Computed values

| crystal | symmetry | case | observed | theory | remark | result |
|---|---|---|---|---|---|---|
| Cu1 Ga2 Pd4 Sc1 | P4/mmm | - | - | PBEsol | without LO-TO splitting | top zone-centre optical mode 271 cm^-1 |
| F6 Ge1 Hg1 | R-3m | on the lattice of HgHfF6 | - | r2SCAN | doubtful: it relaxed to a cell whose proportions differ from the given one's by over 8% | total (electronic + ionic) dielectric constant 6.3 |
| Hf1 O2 | P4_2/nmc | -2.4% biaxial strain in the (100) plane | unstrained Hf1 O2 (monoclinic, P21/c): smallest direct gap = 5.61 eV (powder, 300 K, diffuse reflectance) | SCAN+rVV10 | - | calculated minimum direct band gap 5.211 eV |
| Mo1 S4 V1 | Pm | - | - | rVV10 | - | minimum optical phonon frequency ω_min at the Γ point (imaginary modes negative) 159.5 cm^-1 |
| Al1 Ca1 F6 | Fm-3m | -0.75% uniaxial strain along [111] | - | HSE06 | - | calculated band gap 0.00 eV |
| Al2 As5 B2 In1 | R3m | - | - | r2SCAN | - | V/N 20.2 Å³/atom |
| Bi1 In1 O6 Sr2 | C2/m | - | - | MACE-MPA-0 (machine-learned potential) | - | minimum optical phonon frequency ω_min at the Γ point (imaginary modes negative) 60.19 cm^-1 |
| ordered Cd0.5Hg0.5Se | Cm | -0.75% biaxial strain in the (001) plane | - | B3PW91 | - | calculated band gap 0.91 eV |
| Au1 Cu1 Ta1 Zn1 | F-43m | - | - | LDA | - | DOS near E_F (about ±0.2 eV) 0.440 states/eV per atom; avg. Fermi velocity v_F 4.720 10⁵ m/s |
| La1 Rb2 Te4 Y1 | P2/m | - | - | r2SCAN | doubtful | electron band mass 0.55 m0 |
| TlGaAlP3 | P3m1 | - | - | SCAN+rVV10 | - | electron band mass 0.10 m0 |
| V2TaNbN4 | P3m1 | - | - | r2SCAN | - | formation energy per atom -1.05 eV per atom |
| Ga1 Rh1 Zn2 | P6_3/mmc | - | - | PET-OMat-S (machine-learned potential) | - | shear modulus (VRH average) 36.42 GPa; Young's modulus E in the Hill approximation 98.44 GPa; elastic tensor component C11 177.6 GPa; elastic tensor component C12 110.7 GPa; elastic tensor component C13 71.66 GPa; elastic tensor component C33 147.2 GPa |
| Mo3 Nb1 | Immm | - | - | HSE03 | - | calculated band gap 0.00 eV |
| Cs2LiTlCl6 | Fm-3m | - | - | HSE06 | - | calculated band gap 2.85 eV |
| S4 Sn1 Ti1 | P-3m1 | +2.25% biaxial strain in the (0001) plane | - | HSE06+D3(BJ) | - | calculated band gap 1.21 eV |
| Au1 B1 Ca1 | P-6m2 | on the lattice of CaIrB | - | r2SCAN | doubtful | avg. Fermi velocity v_F 6.067 10⁵ m/s |
| C4 Ti2 V3 | C2/m | - | - | r2SCAN | - | DOS near E_F (about ±0.2 eV) 0.413 states/eV per atom |
| F6 Li2 Mo1 Na1 | R-3 | +3% uniaxial strain along [0001], other dimensions held | - | PBEsol+DMFT | - | largest long-lived d-shell local moment in the paramagnetic state 2.881 μB; largest instantaneous d-shell magnetic moment 2.971 μB |
| SbN9 | R-3 | at 2 GPa | - | HSE06+D3(BJ) | - | V/N 13.2 Å³/atom |
| SnTiSi2O7 | C2 | on the lattice of SnZrSi2O7 | - | LC-ωPBE | - | calculated minimum direct band gap 7.958 eV |
| Be4 O3 S1 | Amm2 | +2% biaxial strain in the (001) plane | - | r2SCAN | - | cell parameter a 2.953 Å; lattice parameter b 6.819 Å; c-axis lattice parameter 7.270 Å; density 2.634 g/cm3; average nearest-neighbour interatomic distance 1.705 Å; d_min(Be–first shell) 1.602 Å |
| O2 Ru2 S4 Sr1 | C2 | - | - | PBEsol | - | V/N 18.2 Å³/atom |
| Al2 In4 P1 Sb5 | P3m1 | - | - | PBEsol | - | minimum optical phonon frequency ω_min at the Γ point (imaginary modes negative) 23.44 cm^-1 |
| ordered Na0.5Li0.5GaS2 | I-4 | - | - | PBE0 | - | calculated minimum direct band gap 4.730 eV |
| HfPtAg | I4mm | - | - | PBEsol | - | minimum optical phonon frequency ω_min at the Γ point (imaginary modes negative) 117.4 cm^-1 |
| S1 Se1 Zr1 | P2_1/m | - | S1 Se1 Zr1 (alloy, P-3m1): band gap = 1.32 eV (optical absorption) | QSGW | - | calculated band gap 1.64 eV |
| ordered NaLaSe1.5S0.5 | Cm | - | - | PBEsol+D3(BJ) | - | formation energy per atom -1.85 eV per atom |
| ordered In0.5Al0.5Sb | P-4m2 | -1.6% biaxial strain in the (001) plane | - | PBEsol | - | V/N 31.4 Å³/atom |
| ordered Zn0.5Cd0.5S | P-4m2 | - | - | r2SCAN | - | highest zone-center phonon frequency of the computed cell 308.3 cm^-1; energy relative to the composition-weighted average of ZnS and CdS in their F-43m forms 18.23 meV atom⁻¹ |
| Ni7Ag | Fm-3m | - | - | SCAN | - | calculated band gap 0.00 eV |
| ZrTaSeTe3 | P3m1 | +1% biaxial strain in the (0001) plane, other dimensions held | - | rVV10 | - | minimum optical phonon frequency ω_min at the Γ point (imaginary modes negative) 22.69 cm^-1 |